DFT results

With DFT-PBEsol, we obtain for the (100) Si₂CGe surface (space group Pmn2₁, #31) (6.8 Å film) an electron affinity χ of 4.55 eV.

Calculations on the (100) RuNi₃ surface (space group Pmmn, #59) (6.2 Å film) with DFT-PBEsol yield an average nearest-neighbour interatomic distance of 2.456 Å, an extent of the slab's atomic coordinates along the surface normal of 4.050 Å and a shortest nearest-neighbor distance of 2.434 Å.

Calculations on the (0001) 4H-Ag surface (7.3 Å film) with DFT (LDA) yield a calculated band gap Eg of 0.00 eV. Experiment gives bulk Ag (Fm-3m) a band gap of 0 eV (a metal, no gap).

With r²SCAN+rVV10, we obtain for BN (space group P6̄m2, #187) a cell length a of 2.502 Å and a c of 6.449 Å. As measured, it has a = 2.504, c = 6.661 Å (α, hexagonal).